When cubic TaZrSr2O6 (Fm-3m, No. 225) (-1% strain applied along the [110] axis) is calculated with PBEsol, the volume per atom is 13.5 Å^3/atom.
When hexagonal TlZr2N (P6_3/mmc, No. 194) is calculated with PBEsol, the volume per atom is 17.2 Å^3/atom.
We ran r2SCAN on chalcopyrite copper indium ditelluride and found that its volume per atom is 30.3 Å^3/atom. In the lab, it shows a volume of 29.33 Å³/atom (diffraction).
We ran MEAM (force field) on PtNi7 (P-6m2) (+2.4% biaxial strain in the (0001) plane) and found that its volume per atom is 11.9 Å^3/atom.